Simulation summary

PET-OMAD-S (machine-learned potential) predicts that O3-ScNaO2 (remark: without LO-TO splitting) has a highest zone-center phonon frequency of 520 cm-1. PBEsol predicts that Al2PSb (P-4m2) (at 1 GPa) (remark: without LO-TO splitting) has a highest zone-center phonon frequency of 392 cm-1. As measured, unstrained Cu2O (Pn-3m) has a highest zone-centre phonon of 79 meV, or 637 cm⁻¹ (Γ4- (Γ15-) mode). PBEsol predicts that cuprite Cu2O (+1.5% biaxial strain in the (001) plane) (remark: without LO-TO splitting) has a highest zone-center phonon frequency of 655 cm-1. MACE-MPA-0 (machine-learned potential) gives cubic TaTl3O4 (I-43m) (remark: without LO-TO splitting) a highest zone-center phonon frequency of 770 cm-1. When Rb2SiF6 (Fm-3m) is measured, the highest zone-centre phonon is 732 cm⁻¹ (powder, infrared absorption in Nujol mull). PBEsol gives Rb2SiF6 (Fm-3m) (remark: without LO-TO splitting) a highest zone-center phonon frequency of 716 cm-1. PET-MAD-S 1.6 (machine-learned potential) predicts that trigonal Sn2AgPd2Au (P-3m1) (remark: without LO-TO splitting) has a highest zone-center phonon frequency of 154 cm-1. Experiment gives Sn (I41/amd) a highest zone-centre phonon of 126.6 cm⁻¹ (β-Sn, Γ5 mode, zero-pressure value of fit to pressure data, Raman spectroscopy). GFN1-xTB (tight binding) gives white tin (Sn) (remark: without LO-TO splitting) a highest zone-center phonon frequency of 207 cm-1. PET-OMat-S (machine-learned potential) gives AlB2-type ZrB2 (-1.6% biaxial strain in the (11-20) plane) (remark: without LO-TO splitting) a highest zone-center phonon frequency of 793 cm-1.